Calculated properties

crystal; space group; method; average volume per atom [Å³ per atom]; observed
Ni2PtO4; Pbam; r2SCAN+U; 10.6; -
tetragonal Tl₂SeS; P4/mbm, tetragonal; HSE06+D3; 25.9; -
monoclinic Li₈TiTc₁₂N₂₄; P2, monoclinic; r2SCANh; 9.4; -
hexagonal Ti₃Fe₃GaGe₂; P-62m, hexagonal; DFT (r2SCAN); 14.1; -
cubic K₆MgSi₈; Pa-3, cubic; DFT (r2SCAN); 33.7; -
hexagonal PdCu₂Sb₂; P6₃/mmc, hexagonal; r2SCAN+rVV10; 18.3; -
monoclinic BiNbO₄ (bismuth niobate); P2₁, monoclinic; DFT (r2SCAN); 18.9; BiNbO4 (P-1): volume = 13.55 Å³/atom (diffraction)
TlGeSe3; P31; DFT (r2SCAN); 30.1; -
triclinic MnHf₂TaN₅; P-1, triclinic; DFT (r2SCAN); 12.6; -
Bi4TeS5; Pnma; r2SCAN+rVV10; 27.2; -
LaAl3N4; I-42m; DFT (r2SCAN); 12.5; -
hexagonal AlHTe; P6₃/mmc, hexagonal; r2SCAN+rVV10; 20.6; -